First-principles data

Task: estimate the PBE+D3 result for Cd₄PbS₄Se (I4̄m2, tetragonal) ((100)-plane biaxial strain: -1.5%).
Answer: conduction-band effective mass 0.21 m_e

Task: estimate the RPBE result for AlN₃Sc₂ (Immm, orthorhombic) (remark: doubtful).
Answer: conduction-band effective mass 0.33 m_e

In the lab, YAs (Fm-3m) shows a volume of 24.21 Å³/atom (diffraction).
Q: What does DFT (PBE) give for NaCl-type yttrium monoarsenide?
A: The volume is 24.7 Å³ per atom.

Q: What does PBE+D3(BJ) give for Pt₂Se₆Sn (P3̄m1, trigonal) (+1% uniaxial strain parallel to [0001])?
A: The cell length a is 3.790 Å, the c-axis length is 15.77 Å, the theoretical density is 8.322 g/cm³, the mean distance to the closest neighbouring atom is 2.593 Å, the shortest bond length from Pt to its first coordination sphere is 2.526 Å and the maximum distance from Pt to its first-shell neighbors is 2.535 Å.

Q: What does DFT (PBEsol) give for CuGd₂S₄ (I4/mmm, tetragonal)?
A: The volume is 19.7 Å³ per atom.

Measurements on AgBaBi (P63/mmc) at ambient pressure find a volume of 32.17 Å³/atom (293 K, diffraction).
Task: estimate the r2SCAN meta-GGA result for AgBaBi (P6₃/mmc, hexagonal) (1 GPa).
Answer: volume 32.6 Å³ per atom

Task: estimate the DFT (PBEsol) result for ordered Sc₀.₅Ga₀.₅N (R3̄m, rhombohedral).
Answer: formation energy -1.10 eV per atom

Task: estimate the DFT (PBE) result for orthorhombic tridymite (silicon(IV) oxide) (C222₁, orthorhombic) (+0.75% uniaxial strain parallel to [100]).
Answer: maximum distance from Si to its first-shell neighbors 1.637 Å and mean transverse strain ε_trans 0.105 %

Q: What does PET-OMat-S (machine-learned potential) give for AsSSe₂Tl₃ (Cm, monoclinic) ((001)-plane biaxial strain: +2.25%)?
A: The volume is 31.6 Å³ per atom.

Measurements on unstrained K2CdSe2O6 (R-3m) find a band gap of 4.77 eV (powder, UV-vis diffuse reflectance).
Task: estimate the HSE06@PBE result for K2CdSe2O6 (R-3m) (+1% biaxial strain in the (0001) plane).
Answer: computed band gap 4.90 eV

Task: estimate the DFT (PBE) result for zirconium monohydride (ZrH) (P4₂/mmc, tetragonal) (constrained to the TiH lattice).
Answer: mean distance to the closest neighbouring atom 1.869 Å and ⟨d⟩ from the Zr site to its 4 NNs 1.869 Å

Measurements on InP (F-43m) find a shear modulus of 34 GPa and a Young's modulus of 86 GPa.
Task: estimate the DFT (PBE) result for indium monophosphide (InP) (P6̄m2, hexagonal).
Answer: electronic DOS in a window of about ±0.2 eV centered on the Fermi energy 0.486 states/eV per atom, avg. Fermi velocity vF 8.331 10⁵ m/s, polycrystalline shear modulus in the Voigt-Reuss-Hill approximation 21.00 GPa, VRH-averaged elastic modulus E 56.69 GPa and energy relative to wurtzite 406.1 meV/atom